Calculated properties

Experimentally, unstrained TiPt3 (Pm-3m) has a volume of 14.80 Å³/atom (diffraction).
Q: What does PBEsol give for L12 TiPt3 ((001) in-plane biaxial strain of +1.2%)?
A: The volume is 15.0 Å³/atom.

Task: estimate the GFN1-xTB (tight binding) result for TiVC2 [R-3m] (-2% biaxial strain in the (11-20) plane).
Answer: volume 8.9 Å³/atom

Q: What does bond-order (force field) give for Cd6Se5Te [R3] (-1% uniaxial strain along [0001])?
A: The volume is 28.4 Å³/atom.

Task: estimate the PBE+U result for trigonal LiCdNiF6 [P-31c].
Answer: volume 12.3 Å³/atom